First-principles data

BaAg2GeSi (I4mm) | vdW-DF2 | average DOS within approximately ±0.2 eV of the Fermi level: 0.420 states/eV per atom
CaCoNiSn2 (I-4m2) | optPBE-vdW | average DOS within approximately ±0.2 eV of the Fermi level: 0.672 states/eV per atom | spin polarization P close to the Fermi level: -7.00 % | largest local magnetic moment (spin contribution): 0.871 μ_B
MgCdSe2 (P-4m2, tetragonal) | HSE06 | c33: 61.06 GPa | c44: 24.70 GPa | Poisson's ratio (Voigt–Reuss–Hill average): 0.348 | longitudinal sound velocity v_l (polycrystalline): 4.051 km s⁻¹ | aggregate shear-wave velocity V_S: 1.956 km s⁻¹ | Debye temperature (elastic): 216.6 K
BaCu2O2 (I41/amd), +3% biaxial strain in the (001) plane | rigid-ion Morse (force field) (remark: doubtful: it relaxed to a cell whose proportions differ from the given one's by over 8%) | atomic volume: 16.7 Å³ per atom [measured: unstrained BaCu2O2 (I41/amd): volume 16.48 Å³/atom (diffraction)]
PtNiAl2 (Pm-3m, cubic) | r2SCAN | average DOS within approximately ±0.4 eV of the Fermi level: 0.404 states/eV per atom
MgLa2VO6 (R-3) | MS-B86bl | magnetic moment: 0.10 μB per atom
C16H12N8Se2 (P-1) | MACE-MPA-0+D3(BJ) (machine-learned potential) | atomic volume: 11.9 Å³ per atom
C16H11IO (P1, triclinic), at 2 GPa | DD-PBE0 | calculated lowest direct band-gap energy E_dir: 3.377 eV
Fe4As3PSe4 (P-1, triclinic), P-1 chemical order, 50% hetero-pairs | SCAN+rVV10 (remark: doubtful: it includes the strain energy of another functional's geometry) | ΔE relative to the P1 ordered structure (50% unlike pairs): -1.521 meV/atom
Sc4GaN5 (I-4m2, tetragonal) | PET-OMAD-S+D3(BJ) (machine-learned potential) (remark: without LO-TO splitting) | highest optical phonon frequency at Γ: 697 cm⁻¹
PbSnSeTe (Amm2, orthorhombic) | LDA | atomic volume: 28.8 Å³ per atom
chalcopyrite CuInTe2, biaxially strained by -2% in the (001) plane | HSE06 | lattice parameter a: 6.122 Å | unit cell dimension c: 12.79 Å | ρ: 6.008 g cm⁻³ | mean NN distance: 2.643 Å | minimum first-shell coordination distance d_min of Cu: 2.592 Å | largest Cu–ligand distance in the first coordination shell: 2.592 Å [measured: unstrained CuInTe2 (chalcopyrite, I-42d): density 6 g/cm³; unstrained CuInTe2 (tetragonal, I-42d): a = 6.179, c = 12.36 Å]
V2Si2O7 (Fd-3m, cubic) | HSEsol | calculated E_g: 3.47 eV
SrCa4Mg (P4/mmm, tetragonal) | HSE06 | E_f: -0.01 eV atom⁻¹
Ru3NiAl4 (Cmmm), -0.8% uniaxial strain along [001] | PBEsol | average DOS within approximately ±0.2 eV of the Fermi level: 0.526 states/eV per atom | energy relative to the unstrained structure: 0.667 meV/atom | stress along the uniaxial loading direction (positive for tension): -1.954 GPa
Sr2Ni3ZnGa4 (P-4m2) | MVS | calculated E_g: 0.00 eV